Ta6WGe7 in #12; r2SCAN; D_calc: 12.01 g cm⁻³; average nearest-neighbor distance ⟨d_NN⟩: 2.625 Å; cell parameter a: 12.10 Å; b: 4.925 Å; unit-cell parameter c: 8.276 Å; lattice angle β of the conventional cell: 94.13 °
ordered Cd0.5Zn0.5Te in #156, (0001) in-plane biaxial strain of +1%; BLYP; V/N: 35.7 Å³ per atom
CuPt-ordered In0.5Al0.5P in #160; HSE06@PBE; calculated min. direct gap: 2.392 eV [lab value: In0.5Al0.5P (zincblende random alloy, F-43m): smallest direct gap = 2.6 eV (film, low-temperature optical absorption)]
CuNi3 in #221, under 6 GPa pressure; PBEsol; V/N: 10.3 Å³ per atom
CaMg2Sb2 in #164, (0001) in-plane biaxial strain of +1.5%; LDA; calculated min. direct gap: 1.003 eV
antiperovskite Na3OCl; TASK; calculated VBM–CBM gap: 4.71 eV
GaAl2 in P-3m1; SCAN; average DOS within approximately ±0.2 eV of the Fermi level: 0.356 states/eV per atom; average band velocity magnitude at E_F: 14.18 10⁵ m/s
wurtzite InN, +1.5% biaxial strain in (0001), no Poisson relaxation; PBEsol (remark: without LO-TO splitting); maximum zone-center phonon frequency (no LO-TO splitting): 540 1/cm [lab value: InN (F-43m): highest zone-centre phonon = 457 cm⁻¹ (film, Raman scattering)]
HfZr2Se6 in #12; rev-vdW-DF2 (remark: doubtful: it includes the strain energy of another functional's geometry); formation energy from the elements: -1.36 eV atom⁻¹
HfZr2O6 in P-3m1; optB86b-vdW; electron band mass: 0.91 m_e
cubic SrRuO3 in Pm-3m; PBEsol; net spin moment: 0.27 μB/atom [lab value: SrRuO3 (Pnma): saturation moment per atom = 0.32 μB]
MgSiO3 ilmenite, (0001) in-plane biaxial strain of -3%; PBE; out-of-plane strain normal to (0001): 1.345 %
Co2AsI, sheet; PBEsol (remark: doubtful); average DOS within approximately ±0.2 eV of the Fermi level: 0.941 states/eV per atom
PbBiSbSe4 in #160; r²SCAN+rVV10; V/N: 28.4 Å³ per atom
NbWZrS6, two-dimensional (2D) nanosheet; PBE; average DOS within approximately ±0.2 eV of the Fermi level: 0.473 states/eV per atom
ordered Hf0.5Ti0.5NF in #115; PBEsol; lowest optical phonon frequency at Γ (imaginary shown as negative): 22.24 1/cm; mean high-frequency relative permittivity: 7.927; static refractive index n(0) averaged over directions: 2.816; signed birefringence (n_ε − n_ω): -0.187